Computed values

vdW-DF-cx predicts that SrYCuSe3 (Cmcm) has a calculated smallest valence-to-conduction band gap at the same k-point of 1.374 eV.

DFT (PBEsol) gives Hf2ZrWN4 (P3m1) a c33 of 462.7 GPa, a c44 of 122.0 GPa, a Poisson's ratio (Voigt–Reuss–Hill average) of 0.293, a polycrystalline longitudinal sound velocity of 6.078 km s⁻¹, a polycrystalline transverse sound velocity of 3.291 km s⁻¹ and a ΘD (elastic) of 490.4 K.

BEEF-vdW predicts that Y3Ag2Al (P4/mmm) has an average volume per atom of 24 A^3/atom.

HSE12 predicts that Ga2Te5 (I4/m) (uniaxially strained by +1.5% along [100]) has a calculated band-gap energy of 1.9 eV. In experiments on Ga2Te5 (I4/m), the smallest direct gap is 1.36 eV (film, optical absorption corrected for scattering).